Simulation summary

Task: estimate the GLLB-SC result for Mg3CdF8 (Pmmm).
Answer: calculated VBM–CBM gap 8.60 eV

Task: estimate the r2SCAN result for AlSc₂InN₄ (P4̄m2) (+1.5% isotropic strain within the (001) plane).
Answer: average electron effective mass 0.31 m0

Q: What does PBEsol give for Ti₃HfSi₈ (Imm2) (remark: doubtful: it includes the strain energy of another functional's geometry)?
A: The heat of formation is -0.65 eV/atom.

Task: estimate the MACE-MPA-0 (machine-learned potential) result for Au₃Co₃Ru₂ (P4mm) (uniaxially strained by +1% along [100]).
Answer: V/N 14.6 Å³/atom

Task: estimate the PBE result for orthorhombic MgSiN₂ (uniaxially strained by -1% along [100]).
Answer: V/N 10.8 Å³/atom

Task: estimate the r2SCAN result for MoHfCAs (P3m1).
Answer: density of states within about 0.2 eV of the Fermi energy 0.443 states/eV per atom and mean Fermi velocity ⟨v_F⟩ 3.434 10⁵ m/s

Q: What does AM05 give for Cu5Co3 (P-6m2)?
A: The magnetic moment per atom is 0.61 μB/atom.

Task: estimate the PBE result for PbGe₂Te₃ (P3̄m1) (-0.5% isotropic strain within the (0001) plane).
Answer: strain energy per atom 0.389 meV/atom and average in-plane stress (tensile positive) -0.386 GPa

Q: What does PET-OMAD-S (machine-learned potential) give for Li4SrSe2I2 (P4/mmm) (-2% uniaxial strain along [110])?
A: The V/N is 27.0 Å³/atom.

Q: What does PBE+D3(BJ) give for VWS₂Se₂ (P6̄m2)?
A: The heat of formation is -0.77 eV/atom.

Task: estimate the rVV10 result for SbNbS4 (P-6m2).
Answer: density of states within about 0.2 eV of the Fermi energy 0.725 states/eV per atom, G_H 15.63 GPa, polycrystalline Young's modulus (Hill) 41.91 GPa, elastic stiffness c11 128.4 GPa, elastic stiffness c12 45.98 GPa and elastic stiffness c13 16.04 GPa

Q: What does rev-vdW-DF2 give for Mo₄SSeTe₆ (P3m1) (+2% isotropic strain within the (101̄0) plane)?
A: The calculated VBM–CBM gap is 0.00 eV.

Q: What does MACE-MPA-0 (machine-learned potential) give for InNi₄Er (F4̄3m)?
A: The heat of formation is -0.41 eV/atom.

Q: What does r2SCAN give for V₄Fe₃SrO₁₂ (C2/m)?
A: The largest single-site spin moment (m_max) is 3.700 μ_B.

Task: estimate the LDA result for B3 AlP (+2.4% isotropic strain within the (110) plane).
Answer: strain energy per atom 12.64 meV/atom and average in-plane stress (tensile positive) 4.176 GPa

Q: What does PBEsol give for SnZrBa₂O₆ (P4/mmm) (under 4 GPa pressure)?
A: The lattice parameter a is 5.824 Å, the c lattice constant is 4.147 Å, the ρ is 6.854 g/cc, the mean NN distance is 2.229 Å and the avg. NN distance at the Zr site (6 neighbors) is 2.070 Å.

Task: estimate the r2SCAN result for Ga₂In₂Sb₃F₃ (R3).
Answer: calculated VBM–CBM gap 0.00 eV

Q: What does PBEsol give for Hf₂SrCaO₆ (P4/mmm) (under 10 GPa pressure)?
A: The V/N is 12.9 Å³/atom.

Task: estimate the HSE06 result for ZnHF (F4̄3m).
Answer: calculated E_g^dir 3.504 eV

When CuAl0.5Ga0.5O2 (alloy, R-3m) is measured, the band gap is 2.84 eV (optical absorption).
Q: What does B3PW91 give for GaAlCu₂O₄ (P3̄m1)?
A: The calculated VBM–CBM gap is 2.86 eV.

Task: estimate the r2SCAN result for CuNaH₂S₂ (Pccm) (-0.5% isotropic strain within the (010) plane).
Answer: lattice parameter a 4.662 Å, b lattice parameter 6.581 Å, c lattice constant 6.346 Å, ρ 2.604 g/cc, mean NN distance 1.759 Å and minimum first-shell distance around S 1.353 Å

Q: What does rev-vdW-DF2 give for TiHfSe4 (P-3m1) (on the lattice of TiPtSe4) (remark: doubtful)?
A: The density of states within about 0.2 eV of the Fermi energy is 0.215 states/eV per atom.

Q: What does PBE+U give for FeCrMgO₄ (C2/c)?
A: The lattice parameter a is 8.485 Å, the b lattice parameter is 8.507 Å, the c lattice constant is 6.000 Å and the β (conventional cell) is 134.8 degrees.

Q: What does SevenNet-0+D3(BJ) (machine-learned potential) give for ZnCd₂O₃ (Imm2)?
A: The V/N is 15.0 Å³/atom.

Task: estimate the mBJ result for Hf₂CaBaO₆ (P4/mmm) (constrained to the BaCaTi₂O₆ lattice).
Answer: calculated E_g^dir 5.475 eV

Task: estimate the PBE+rVV10L result for Sn₂TiTe₆ (P3̄m1).
Answer: heat of formation -0.27 eV/atom

As measured, AlGaO3 (alloy, R-3c) has a band gap of 6.45 eV (film, XPS energy-loss onset).
Task: estimate the PBEsol result for AlGaO₃ (R3c) (biaxially strained by +1.5% in the (0001) plane, cell otherwise fixed).
Answer: calculated E_g^dir 3.681 eV

Q: What does r2SCAN give for ZrTa2C3 (P2/m)?
A: The ρ is 11.60 g/cc, the mean NN distance is 2.250 Å, the lattice parameter a is 5.557 Å, the b lattice parameter is 3.206 Å, the c lattice constant is 7.859 Å and the β (conventional cell) is 90.15 degrees.

Q: What does PBE give for NbSiC₂ (P6₃mc)?
A: The V/N is 12.4 Å³/atom.

Q: What does LDA give for MnFeNi6 (P4/mmm) (+1.5% biaxial strain in the (100) plane, other dimensions held)?
A: The density of states within about 0.2 eV of the Fermi energy is 0.717 states/eV per atom, the electron spin polarization in an energy window around E_F is -42.43 % and the largest single-site spin moment (m_max) is 3.500 μ_B.

Q: What does r²SCANh give for Na3PaF8 (I4/mmm) (+1.2% uniaxial strain along [001])?
A: The calculated VBM–CBM gap is 6.05 eV.

When unstrained W (Im-3m) is measured, the density is 19.4 g/cm³ (wire).
Q: What does PBE give for W (+0.75% isotropic strain within the (110) plane)?
A: The ρ is 18.78 g/cc, the mean NN distance is 2.751 Å, the minimum first-shell distance around W is 2.751 Å, the maximum distance from W to its first-shell neighbors is 2.777 Å and the out-of-plane strain normal to (110) is -0.652 %.